formula & symmetry & measured & method & average volume per atom [A^3/atom] \\
\hline
ordered YAl2.5In0.5 & I4/mmm, No. 139 & - & GGA-PBE & 20.3 \\
B2 AlCo & Pm-3m, No. 221 & - & MACE-MPA-0 (machine-learned potential) & 11.6 \\
Ag3Cu5 & I4/mmm, No. 139 & - & r²SCAN+D3(BJ)-ATM & 13.6 \\
rhombohedral NbNaO3 & R3c, No. 161 & volume 11.93 Å³/atom (84 K, diffraction) & GGA-PBE & 12.3 \\
bcc Pd & - & Pd (Fm-3m): volume 14.71 Å³/atom (diffraction) & PW91 & 15.5 \\
ordered Cd0.5Zn0.5S0.5Se0.5 & R3m, No. 160 & - & GGA-PBEsol & 23.4 \\
ordered AlP0.2As0.6Sb0.2 & Cm, No. 8 & - & r²SCAN & 23.5 \\
NiRuGeSi & P2_1/m, No. 11 & - & SevenNet-0 (machine-learned potential) & 13.8 \\
rutile RuO2 & - & volume 10.46 Å³/atom (diffraction) & SevenNet-l3i5 (machine-learned potential) & 10.8 \\
B1 ZnO & - & ZnO (P63mc): volume 11.90 Å³/atom (298 K, diffraction) & GGA-PBE & 10.1 \\
ordered LaMg0.75Zn0.25 & Im-3m, No. 229 & - & PET-MAD-S 1.6 (machine-learned potential) & 30.3 \\
PdRbCsBr3Cl3 & C2, No. 5 & - & r²SCAN & 31.2 \\
RbAsO3 & Pm-3m, No. 221 & - & LDA & 11.5 \\
NbNO & I4_1md, No. 109 & NbNO (P21/c): volume 10.65 Å³/atom (diffraction) & GGA-PBE & 13.3 \\
rock-salt SrSe & Fm-3m, No. 225 & volume 30.23 Å³/atom (diffraction) & r²SCAN & 30.9 \\
Ca2Si2As3Br3 & Cm, No. 8 & - & PET-OMat-S (machine-learned potential) & 28.5 \\